DFT results

Calculations on tetragonal O6PbSrTi2 (P4/mmm) with PW91 yield a mean atomic volume of 12.4 Å³/atom. With DFT (r2SCAN), we obtain for MgZnO2 (R-3m) (+1.5% uniaxial strain along [11-20]) a lowest zone-center optical phonon frequency (negative if imaginary) of 108.4 1/cm, an average electronic part of the relative permittivity of 3.773 and an isotropically averaged refractive index n(λ → ∞) of 1.942. Calculations on delafossite CoO2Pd (R-3m) (P = 6 GPa) with PET-OMat-S (machine-learned potential) yield a mean atomic volume of 10.2 Å³/atom. With DFT (PBEsol), we obtain for cubic AuCTi3 (Pm-3m) (in the unit cell of Ti3TlC) (remark: without LO-TO splitting) an ω_max(Γ) of 655 1/cm. Calculations on orthorhombic Mo2W (Fmmm) (-2% [010] uniaxial strain) with EAM (force field) yield a strain energy per atom of 6.835 meV/atom and a uniaxial tensile stress (negative in compression) of -6.904 GPa. Calculations on orthorhombic chromium diantimonide (Fdd2) (+1.5% (010) biaxial strain) with DFT (LDA) yield a near-Fermi-level density of states (DOS, window half-width ≈ 0.4 eV) of 0.358 states/eV per atom and a maximum site-projected spin moment of 3.143 μ_B. Experiment gives unstrained CrSb2 (Pnnm) an ordered moment of 1.94 μB (for Cr, by neutron diffraction). With WC, we obtain for hexagonal AsAuNa (P63/mmc) a lowest zone-center optical phonon frequency (negative if imaginary) of 33.66 1/cm. With HSE06@PBE, we obtain for a two-dimensional (2D) nanosheet of AlGa2In3Se6 (in-plane strain: +2.4%, biaxial) (remark: doubtful) a VBM depth below vacuum of 6.42 eV.